DFT results

At the PBE level, ordered WGe0.5Si1.5 (No. 38) (ε_biax = -1.5% in the (100) plane) shows a calculated band gap of 0.00 eV.
According to PBE0@PBE, ordered Sn0.25Si0.75C (No. 215) (ε_biax = -0.5% in the (111) plane) has a calculated band gap of 3.14 eV.
According to PBE0@PBE, K3NaS2O8 (P-3m1) (at 7.5 GPa) has a calculated band gap of 9.19 eV.
At the WC level, ordered Ga0.5Al0.5N (No. 156) (under biaxial strain of +3% in the (0001) plane, other dimensions fixed) shows a calculated band gap of 2.38 eV.
At the HSE06 level, InGaAlP3 (No. 156) shows a calculated band gap of 2.03 eV.
At the AM05 level, BaSrMo2O6 (No. 123) shows a calculated band gap of 0.00 eV.
At the HSE06@PBE level, CdSnO2 (No. 99) (lattice fixed to that of MgSnO2) shows a calculated band gap of 1.02 eV.
At the HSE06@PBE level, CsLaAu4O8 (No. 82) shows a calculated band gap of 2.94 eV.
According to GW (G0W0 from PBE), CuAu-ordered Al0.5In0.5As (No. 115) (+1.6% uniaxial deformation along [110]) has a calculated band gap of 1.12 eV.
At the HSE06@PBE level, zincblende Si0.5Ge0.5 (at 2 GPa) shows a calculated band gap of 1.05 eV. In experiments on Si0.5Ge0.5 (alloy, amorphous), the optical gap is 1.43 eV (film, hydrogenated a-Si,Ge:H, about 50 at.% Ge, magnetron sputtered, Tauc plot).
At the PBE level, Hf2Si4C3Ge3 (No. 156) shows a calculated band gap of 0.00 eV.
According to PBE, HfNbAlC (P-6m2) has a calculated band gap of 0.00 eV.
According to HSE06, otavite (CdCO3) (No. 167) has a calculated band gap of 4.72 eV.
According to r2SCAN, Mg3Cd3S5Se (No. 156) has a calculated band gap of 1.74 eV.
At the r2SCAN+rVV10 level, NiAs-type MoN (at 7.5 GPa) shows a calculated band gap of 0.00 eV. Measurements on MoN (hexagonal, ordered, P63mc) at ambient pressure find a band gap of 0 eV (a metal, no gap).
At the PBEsol level, Nb3Sb (Pm-3n) (+0.8% biaxial strain in the (001) plane) shows a calculated band gap of 0.00 eV. As measured, unstrained Nb3Sb (Pm-3n) has a band gap of 0 eV (a metal, no gap).
At the PBEsol level, Tl3BrI2 (P4/mmm) shows a calculated band gap of 1.45 eV.
According to PBE, BaTiTe3 (No. 194) (ε_biax = +1% in the (0001) plane) has a calculated band gap of 0.00 eV.
At the PBE level, LiCaP (No. 189) shows a calculated band gap of 1.54 eV.
According to rev-vdW-DF2, HfZrSe3Te (No. 156) (under biaxial strain of +1% in the (0001) plane, other dimensions fixed) has a calculated band gap of 0.00 eV.
At the PBE0 level, Sr2Mn2O5 (No. 55) (antiferromagnetic order between adjacent (100) planes) shows a calculated band gap of 3.14 eV.
At the HSE06@PBE level, BaSrP4O12 (P2/m) (+0.75% shear strain between [100] and [010]) shows a calculated band gap of 7.03 eV.
At the GW (G0W0 from PBE) level, cubic SrHfO3 (at 3 GPa) shows a calculated band gap of 5.55 eV. When SrHfO3 (cubic perovskite, Pm-3m) at ambient pressure is measured, the band gap is 6.1 eV.
At the PBE0 level, orthorhombic GeS (ε_biax = +3% in the (100) plane) shows a calculated band gap of 2.72 eV. In the lab, unstrained GeS (Pnma) shows a band gap of 1.6 eV.